compound  symmetry  method  result  expt.
C7H10NO5P  P-1  r2SCAN+rVV10  volume 9 Å³ per atom  volume 9.23 Å³/atom (100 K, diffraction)
FeNi2Pt  P4/mmm  r²SCAN  resistivity times mean free path along worst axis 10.6 ×10⁻¹⁶ Ω m²; spin polarisation of current 59 %  -
Y3MgAu2  P4/mmm  r²SCAN  width of hyperbolic range 0.00 eV; mean interband ε2 from 800 to 2500 nm 30  -
Zr3PdPt2Ga2Al  Amm2  r²SCAN  interband ε2 (0.5 eV) 8.9; interband ε2 (0.75 eV) 21; interband ε2 (1 eV) 34; interband ε2 (1.25 eV) 26; interband ε2 (1.5 eV) 24; interband ε2 (2 eV) 31  -
La3Ag4Si4  Immm  r²SCAN  plasma frequency 2.84 eV; rms Fermi velocity 3.95 ×10⁵ m/s; resistivity times mean free path 26.5 ×10⁻¹⁶ Ω m²; lowest plasma frequency 2.16 eV; highest plasma frequency 3.15 eV; resistivity times mean free path along best axis 21.7 ×10⁻¹⁶ Ω m²  -
MgZrPt6  P4/mmm  r²SCAN  calculated band gap 0.0 eV  -
La6Rh2C  P21/c  r²SCAN  volume 28 Å³ per atom  -
SrCa7Mn5Ti3O22  P1  r2SCAN+U  formation energy -2.9 eV per atom  -
Cs3(B12H12)Br  R-3m  r²SCAN  quadrupole coupling size (Br) 5.76 MHz; highest NQR line (Br) 2.88 MHz  -
FeRh2Ir2  Immm  r²SCAN  mean Bader charge (Fe) 0.76 e; mean Bader charge (Rh) 0.01 e; mean Bader charge (Ir) -0.38 e  -
C5H4BF3N2O3  Pca21  r2SCAN+rVV10  energy above hull 459 meV/atom; cohesive energy 4.94 eV/atom; density 1.79 g/cm³  -
GdAuO3  Pbcm  r2SCAN shifted to the HSE06 gap  onset of direct absorption at 1 per μm 3.76 eV; calculated onset above band gap 0.09 eV; onset of direct absorption at 10 per μm 4.16 eV; direct absorption at 589 nm 0.00 per μm; efficiency of an ideal solar cell 0.5 μm thick by direct absorption 0.4 %  -
Li3Cr2PaSe6  C2/m  r²SCAN  electrons per atom (filled shells, Cr 3d) 4.7; band centre from the Fermi level (filled shells, Cr 3d) -2.48 eV; electrons per atom (filled shells, Pa 6d) 2.7; electrons per atom (filled shells, Pa 5f) 1.8; band centre from the Fermi level (filled shells, Pa 5f) -1.72 eV; electrons per atom (filled shells, Se 4p) 4.7  -
BiCdInBr6  P-31c  r2SCAN+rVV10  electrons per atom (filled shells, Bi 6s) 2.0; band centre from the valence band top (filled shells, Bi 6s) -10.33 eV; electrons per atom (filled shells, Bi 6p) 2.0; electrons per atom (filled shells, Cd 4d) 10; band centre from the valence band top (filled shells, Cd 4d) -8.24 eV; electrons per atom (filled shells, In 5s) 1.9  -
K2C2O4  Pbam  GW (G₀W₀@r2SCAN)  calculated band gap 6.7 eV  -
LaPtCuGa5  Imm2  r²SCAN  states at the Fermi level per eV per atom of its element (La 5d) 0.56; states at the Fermi level per eV per atom of its element (La 4f) 0.14; states at the Fermi level per eV per atom of its element (Pt 5d) 0.21; states at the Fermi level per eV per atom of its element (Cu 3d) 0.15; states at the Fermi level per eV per atom of its element (Ga 4s) 0.078; states at the Fermi level per eV per atom of its element (Ga 4p) 0.26  -